Simulation summary

## ScAuS2 [R3m]
GGA-PBEsol results
lowest optical phonon at the zone centre (negative if imaginary): -61.26 cm⁻¹

## CrGe2 [I4/mmm]
GGA-PBEsol results
lowest optical phonon at the zone centre (negative if imaginary): 194.7 cm⁻¹

## TlO [I4/mmm]
r²SCAN results
formation energy: -0.75 eV/atom

## trigonal Zr2Sn2PtS10 [#164], under an applied pressure of 0.5 GPa
HSE06+D3(BJ) results
remark: without LO-TO splitting
highest zone-center phonon frequency: 386 cm-1

## hexagonal MgPdO3 [#182]
GGA-PBEsol results
bulk modulus: 120 GPa

## cubic Pd3PtSi8 [#221]
HSE results
formation energy: -0.29 eV/atom

## orthorhombic sodium tetrachloromercurate (Na2HgCl4) [#65]
r²SCAN+D3(BJ) results
lowest optical phonon at the zone centre (negative if imaginary): 44.19 cm⁻¹
mean electronic relative permittivity: 2.956
long-wavelength refractive index (mean over directions): 1.719

## monoclinic AgAuTe2 [#12]
GGA-PBEsol results
density of states within about 0.2 eV of the Fermi level: 0.289 states/eV per atom
mean Fermi velocity: 6.206 10⁵ m/s
shear modulus (Hill average): 13.04 GPa
Young's modulus (Hill average): 35.38 GPa
Poisson's ratio (Hill average): 0.357
longitudinal speed of sound in a polycrystal: 2.530 km/s

## tetragonal CaRuZn2 [#123]
HSE12+SOC results
calculated band gap: 0.00 eV

## ReAlPb [I4mm]
GGA-PBEsol results
bulk modulus: 140 GPa

## hexagonal RuCu3 [#187]
MACE-MPA-0 (machine-learned potential) results
formation energy: 0.16 eV/atom

## antifluorite magnesium silicide, +2% strain applied along the [111] axis
GGA-PBEsol results
energy relative to the unstrained cell: 2.768 meV/atom
uniaxial stress, positive in tension: 2.074 GPa

## hexagonal Sc2SbBi [#194]
SevenNet-l3i5 (machine-learned potential) results
formation energy: -0.84 eV/atom

## C15 NbCr2 [#227]
LDA results
volume: 13.2 Å³/atom
measured: volume = 14.13 Å³/atom (diffraction)

## tetragonal BaSrCaRuO6 [#82]
SevenNet-l3i5 (machine-learned potential) results
remark: doubtful: the cell and its end members may not have kept one structure
energy of mixing from Ba2CaRuO6 and Sr2CaRuO6 in the I4/m structure: 6.123 meV/atom

## monoclinic TaWC [#8]
LDA results
density of states within about 0.2 eV of the Fermi level: 0.374 states/eV per atom

## triclinic TiAgF6 [#2]
mBEEF results
largest spin moment on one atom: 0.669 μB

## A15 Ta3Sn
HSE results
formation energy: -0.14 eV/atom

## Sr2CaIn3Bi6 [C2/m]
GGA-PBEsol results
volume: 29.5 Å³/atom

## Sc2InN3 [Immm], +0.8% biaxial strain in the (010) plane
GGA-PBEsol results
energy relative to the unstrained cell: 1.587 meV/atom
mean in-plane stress, positive in tension: 2.874 GPa

## orthorhombic Sc2Ru2Al [#71]
r²SCAN results
lattice constant a: 4.047 Å
lattice constant b: 5.575 Å
lattice constant c: 7.781 Å
density: 6.035 g/cm³
mean distance to the nearest neighbour: 2.607 Å
shortest distance from Al to its first shell of neighbours: 2.540 Å

## tetragonal ScHf2NbO8 [#82]
r²SCAN results
mean electron effective mass: 1.95 m_e

## cubic perovskite MgTlF3
M08-SO results
calculated band gap: 7.50 eV

## tetragonal Mg2CdZnSe4 [#121]
HSE results
calculated band gap: 2.67 eV

## MgCdZn2S4 [I-42m], +1.5% uniaxial strain along [110], other dimensions held
PET-OMAD-S+D3(BJ) (machine-learned potential) results
energy relative to the unstrained cell: 1.592 meV/atom
uniaxial stress, positive in tension: 1.613 GPa

## NaCu3SSe [P3m1]
HSE results
calculated smallest direct gap: 2.308 eV
hole mass (harmonic mean over directions): 0.647 m_e
shear modulus (Hill average): 5.56 GPa
Young's modulus (Hill average): 15.15 GPa
elastic constant C11: 34.14 GPa
elastic constant C12: 20.31 GPa

## tetragonal SrMgAgSn2 [#119]
GGA-PBEsol results
elastic constant C33: 96.22 GPa
elastic constant C44: 25.77 GPa
Drude plasma energy (mean over directions): 4.165 eV
Drude plasma energy (in the basal plane): 4.464 eV
Drude plasma energy (along c): 3.491 eV
resistivity times mean free path, ρλ (mean over directions): 25.21 10⁻¹⁶ Ω m²

## tetragonal germanium dioxide (GeO2) [#87]
HSE results
lowest optical phonon at the zone centre (negative if imaginary): 142.8 cm⁻¹

## PbNb2O6 [C2/m]
r²SCAN results
volume: 14.9 Å³/atom
measured: PbNb2O6 (R3m): volume = 13.62 Å³/atom (diffraction)

## trigonal Al2CF2 [#164]
optB88-vdW results
mean electron effective mass: 0.48 m_e

## CuSn [P6/mmm]
optB86b-vdW results
density of states within about 0.2 eV of the Fermi level: 0.405 states/eV per atom

## orthorhombic NbNi5 [#65]
mBEEF results
formation energy: -0.16 eV/atom